Ta4CoSi (I422), neutral Ta vacancy, 24-atom cell, from the pure elements
functional: PBEsol
E_f: 3.9 eV

BN2Zr4 (Cmcm, orthorhombic), O substituting for N, on 1 of 12 sublattice sites
functional: PBEsol
average DOS within approximately ±0.4 eV of the Fermi level: 0.438 states/eV per atom

ordered Cs0.75Rb0.25ScS2 (R3m, rhombohedral)
functional: HISS
remark: doubtful: it includes the strain energy of another functional's geometry
energy of mixing ΔE_mix (reference states: CsScS2 and RbScS2, both in space group R3m): 3.689 meV/atom

Tl2GeF6 (P-3m1), (11-20) surface, 11.6 Å film
functional: HSE06
ionisation energy: 8.4 eV

Pb3CdSn2S6 (P-1), neutral Pb vacancy (site 2 of 2), 36-atom cell, from the pure elements
functional: AM05
remark: doubtful: it includes the strain energy of another functional's geometry
E_f: 1.3 eV

Hf3N4 (Pnma, orthorhombic)
functional: r2SCAN
V/N: 12 Å^3/atom
experiment: Hf3N4 (I-43d): volume 10.75 Å³/atom (diffraction)

NaPS3 (P2_1/m, monoclinic), Se substituting for S (site 1 of 5), on 1 of 24 sublattice sites
functional: HSE06
calculated widest band gap in the vicinity of the Fermi level: 3.136 eV
calculated occupied-unoccupied gap: 3.136 eV

BaBr3Rb (Pmmn, orthorhombic), (100) face, d_slab = 12.2 Å
functional: HSE06
calculated Eg^dir: 5.039 eV

ordered In0.25Ga0.75P0.75As0.25 (Pm, monoclinic)
functional: GW (G₀W₀@HSE06)
calculated widest band gap in the vicinity of the Fermi level: 1.893 eV
calculated occupied-unoccupied gap: 1.893 eV

BaAg2InSe4 (I-42m)
functional: PET-MAD-S 1.6 (machine-learned potential)
lowest zone-centre optic mode frequency (negative when imaginary): 21.91 cm-1

CaPt2GeSi (P4/nmm), (100) surface, 6.4 Å film
functional: HSE06
remark: doubtful: it includes the strain energy of another functional's geometry
E_surf: 1.0 J/m2

Ca2Ge4NbPt3 (P-4m2, tetragonal), neutral interstitial H, 30 atoms per supercell
functional: r2SCAN+SOC
average DOS within approximately ±0.4 eV of the Fermi level: 0.427 states/eV per atom

Ba3MoO6 (C2/m, monoclinic)
functional: PBEsol
calculated Eg^dir: 2.444 eV

AgIn4Zr5 (P4/mmm, tetragonal)
functional: PBEsol
lowest zone-centre optic mode frequency (negative when imaginary): 47.18 cm-1

Ga2InS2Se (Cm, monoclinic)
functional: optB88-vdW
conduction-band effective mass: 0.27 m0

ordered SnS1.5Se0.25Te0.25 (Cm, monoclinic), neutral Se on the S site (site 1 of 4), pure-element reservoirs, 24-atom supercell
functional: PBEsol
E_f: 0.1 eV

LiP (P2_1/c, monoclinic), Ca substituting for Li (9-fold site), on 1 of 32 sublattice sites
functional: HSE06
substitution energy: 0.6 eV

Ag10Cu5Fe (P4mm, tetragonal), intermediate pair configuration
functional: r2SCAN
shortest Fe–Fe distance: 4.075 Å

Y2MnPt3Si4 (P-4m2), Mo substituting for Mn, 1 in 4
functional: r2SCAN
remark: doubtful: the cells may be in different spin or electronic states, so their differences needn't come from the stated change
substitution energy: -2.5 eV

MgZr2Ti (P4/mmm), (110) surface, 8.5 Å film
functional: HSE06
calculated bandgap energy: 0.0 eV

clinopyroxene MgGeO3 (C2/c), Sn substituting for Ge, 1 in 8
functional: MACE-MPA-0 (machine-learned potential)
substitution energy: 1.2 eV

BaNi4O8 (R-3m, rhombohedral), Mn substituting for Ni (site 1 of 2), on 1 of 8 sublattice sites
functional: PBEsol
lattice parameter a: 5.709 Å
lattice parameter c: 18.51 Å
⟨d⟩ from the doped site to its 6 NNs: 1.886 Å
lattice volume change on a per-atom basis: -0.018 %

Nb3Si5C8 (P3m1), Sb substituting for Si (site 5 of 5), 6.67% Sb
functional: BEEF-vdW
average DOS within approximately ±0.4 eV of the Fermi level: 0.354 states/eV per atom

Hg3AsS4Br (P63mc), In substituting for Hg, 1 in 12
functional: r2SCAN
remark: doubtful
substitution energy: -0.1 eV

Fe2RuZr3 (P4/mmm, tetragonal), (101) face, d_slab = 9.0 Å
functional: HISS
remark: doubtful
vacuum work function: 3.7 eV

As4Bi2Po6Se3 (C2/m, monoclinic)
functional: PET-MAD-S 1.6+D3(BJ) (machine-learned potential)
V/N: 30 Å^3/atom

Bi3OSe3 (P6_3/m, hexagonal), (0001) face, d_slab = 6.0 Å
functional: PBEsol
vacuum work function: 3.5 eV

CdCu2Se3SnTe (Cm, monoclinic)
functional: MACE-MPA-0 (machine-learned potential)
polycrystalline shear modulus in the Voigt-Reuss-Hill approximation: 16.12 GPa
Young's modulus E in the Hill approximation: 43.32 GPa
ν_VRH: 0.344

InNi2Sn (Pmm2, orthorhombic), neutral vacancy on the Sn sublattice (site 3 of 3), 24 atoms per supercell
functional: r2SCAN
average DOS within approximately ±0.4 eV of the Fermi level: 0.531 states/eV per atom

ordered Hf0.8Zr0.2Se2 (C2/m, monoclinic)
functional: PET-OMAD-S+D3(BJ) (machine-learned potential)
incompressibility: 43 GPa

Sn3Ti5 (P6_3/mcm, hexagonal), Bi substituting for Sn, on 1 of 12 sublattice sites
functional: GAM
average DOS within approximately ±0.4 eV of the Fermi level: 0.968 states/eV per atom

V2W (P6_3/mmc, hexagonal), (10-10) face, d_slab = 12.7 Å
functional: PBEsol
average DOS within approximately ±0.2 eV of the Fermi level: 0.909 states/eV per atom